First-principles data

* Ag₃NbS₂Se₂ in Cmm2, #35: r2SCAN calculated band gap 1.68 eV
* Cu3SbS4 in P-43m: revTPSS calculated band gap 0.00 eV [measured: Cu3SbS4 (famatinite, I-42m): band gap 0.74 eV (298 K)]
* NbWIrCu in Pmm2, #25: r2SCAN calculated band gap 0.00 eV
* BaAl2O4 in P6322, +1.5% uniaxial strain along [1-100]: HSE06 calculated band gap 5.55 eV [measured: BaAl2O4 (P63): optical gap 6.5 eV (roughly, at 10 K, by ultraviolet excitation spectroscopy, on a powder)]
* Rb₄PdPtSe₄ in C2/m, #12: DSH+SOC calculated band gap 2.44 eV
* Ca2CdS3 in Immm: PBEsol calculated band gap 0.66 eV
* SrS₂ in Immm, #71: HSE06 calculated band gap 1.74 eV [measured: SrS2 (C2/c): band gap 2.47 eV (nanostructure, diffuse reflectance)]
* Ba₃Bi₂O₅Se in P4/mmm, #123: HSE06 calculated band gap 0.70 eV